DFT results

According to DFT-r2SCAN, Ge3Hf3N8 (P-6) has an atomic volume of 14.6 Å^3/atom. At the DFT (LDA) level, GeSi4C4Sn (P3m1) (-2% biaxial strain in the (10-10) plane) shows a calculated energy gap of 0.00 eV. At the DFT-PBE level, ZrSe<sub>2</sub> (#137) shows a calculated E<sub>g</sub> (direct) of 0.501 eV. In experiments on ZrSe2 (P-3m1), the smallest direct gap is 1.61 eV. According to PBEsol+SOC, β-Ti has an atomic volume of 16.5 Å^3/atom. Experimentally, Ti (Im-3m) has a volume of 17.68 Å³/atom (298 K, diffraction). According to DFT-r2SCAN, PtPdGeSi (P21) has an electronic density of states near the Fermi level (within about 0.2 eV) of 0.249 states/eV per atom. According to LDA (VWN), SmPd2Ga2 (I4/mmm) (under biaxial strain of -1% in the (110) plane) has a calculated energy gap of 0.00 eV. According to DFT-HSE06, AuInSeTe (#156) (P = 2 GPa) has a calculated energy gap of 0.00 eV. According to DFT-PBEsol, a sheet of HfZrSe6 (+1% biaxial strain in its plane) has a mean nearest-neighbour distance of 2.550 angstrom, a distance between the outermost atomic planes of 6.092 angstrom, a distance from zirconium to the closest atom in its first coordination shell of 2.728 angstrom and a distance from zirconium to the furthest atom in its first coordination sphere of 2.863 angstrom. At the DFT-PBEsol level, ThZn<sub>2</sub> (#191) (shear strain of +2.4% between the [1-100] and [11-20] directions) shows an electronic density of states near the Fermi level (within about 0.2 eV) of 0.989 states/eV per atom, an energy relative to the unstrained structure of 1.977 meV per atom and a shear stress τ of 1.298 GPa. At the PBE+D3(BJ) level, Ca<sub>3</sub>PBi (#187) shows a calculated energy gap of 0.22 eV. According to DFT-r2SCAN, a 2D slab of MoVS<sub>4</sub> (uniaxial ΔL/L<sub>0</sub> = +1% along the in-plane direction orthogonal to a shortest lattice vector) has a WF of 6.13 eV. According to DFT-r2SCAN, TiCrS<sub>2</sub> (#164) (remark: doubtful: it includes the strain energy of another functional's geometry) has an E<sub>form</sub> of -1.24 eV/atom. According to mBJ, Pb<sub>2</sub>ZrSnO<sub>6</sub> (#87) has a harmonic average of the effective mass of holes over crystal directions of 0.940 m0. According to GW (G0W0 from PBE), In<sub>3</sub>BN<sub>4</sub> (#156) has a calculated energy gap of 0.50 eV. At the DFT-r2SCAN level, B3 AlSb ([110] axis strained uniaxially by -2.4%) shows an energy relative to the unstrained structure of 4.724 meV per atom and a σ (uniaxial, tension positive) of -2.162 GPa. According to DFT-PBE, Al3GaO6 (Cm) (+1.5% biaxial strain in the (010) plane) has a lowest optical phonon frequency at Γ (imaginary shown as negative) of 150.9 cm⁻¹.